DFT results

| Compound | Space group | System | Theory | Remark | Result | measured |
|---|---|---|---|---|---|---|
| SiGe | P63/mmc | -1.2% uniaxial strain along [11-20] | GFN1-xTB (tight binding) | without LO-TO splitting | top zone-centre optical mode 391 1/cm | Si0.5Ge0.5 (diamond-type random alloy, Fd-3m): highest zone-centre phonon 490 cm⁻¹ (film, 300 K, Raman scattering) |
| monoclinic ordered Si0.5Ge2.5P4 | Pm, monoclinic | - | HSE06 | - | calculated min. direct gap 0.476 eV | - |
| 1T-SnSe2 | P-3m1 | - | LDA | - | formation enthalpy -0.37 eV/atom | formation enthalpy -124.7 kJ/mol (298 K) |
| orthorhombic FePt3Ni2 | Pmmm, orthorhombic | +0.5% biaxial strain in the (001) plane | PBE | - | lattice constant a 2.731 Å; lattice parameter b 3.696 Å; cell parameter along the c axis 16.28 Å; density 15.33 g/cm³; ⟨d_NN⟩ 2.656 Å; minimum first-shell distance around Ni 2.652 Å | - |